Simulation summary

Compound & Space group & Case & Functional & Remark & Result & experimental value \\
\hline
beta-gallium nitride & - & - & WC & - & calculated smallest direct gap 1.559 eV & band gap = 3.3 eV (zincblende, 0 K, direct) \\
rhombohedral BaSnS$_3$ & No. 167 & - & HSE06 hybrid DFT & - & calculated smallest direct gap 0.832 eV & - \\
CdI2-type hafnium disulfide & - & (0001) biaxial strain, ε = -0.75% & QSGW & - & calculated smallest direct gap 3.201 eV & - \\
tetragonal Ca$_2$Se$_3$ & No. 109 & - & HSE06 hybrid DFT & - & calculated smallest direct gap 0.866 eV & - \\
SrCaSc2P2O2 & Pm & - & N12 & - & calculated smallest direct gap 1.671 eV & - \\
orthorhombic MgZn$_2$SeTe$_2$ & No. 44 & [100], [010] shear strain component = +6.75% & PBEsol+D3(BJ) & - & calculated smallest direct gap 1.384 eV & - \\
tetragonal CsRbCaCl$_4$ & No. 107 & (001) biaxial strain, ε = -2.4% & r2SCAN meta-GGA & - & calculated smallest direct gap 5.877 eV & - \\
orthorhombic InGa$_2$N$_3$ & No. 44 & external pressure of 2.5 GPa & HSE06 hybrid DFT & - & calculated smallest direct gap 1.973 eV & - \\
monoclinic CaPN & No. 11 & - & PBE0 & - & calculated smallest direct gap 0.203 eV & - \\
Sr3PbSe4 & P4/mmm & - & HSE06 hybrid DFT & - & calculated smallest direct gap 1.801 eV; hole mass (harmonic mean over directions) 0.227 m_e & - \\
AgAlS2 & P3m1 & - & HSE06 hybrid DFT & - & calculated smallest direct gap 2.964 eV & AgAlS2 (I-42d): band gap = 3.13 eV (single crystal, room-temperature gap) \\
B4N2PAs & P3m1 & at 6 GPa & HISS & doubtful & calculated smallest direct gap 1.304 eV & - \\
rock-salt aluminum nitride & - & (110) biaxial strain, ε = -3% & r2SCAN+rVV10 & - & calculated smallest direct gap 7.027 eV & AlN (F-43m): smallest direct gap = 5.93 eV (film, spectroscopic ellipsometry) \\
rhombohedral InGa$_2$AlO$_6$ & No. 148 & - & GW (G₀W₀@HSE06) & - & calculated smallest direct gap 5.539 eV & - \\
triclinic CaMgTl$_2$BrCl$_5$ & No. 1 & external pressure of 3 GPa & DD-r2SCANH & - & calculated smallest direct gap 5.492 eV & - \\
orthorhombic Cd$_4$MgSe$_2$Te$_3$ & No. 44 & - & r2SCAN0 & - & calculated smallest direct gap 2.587 eV & - \\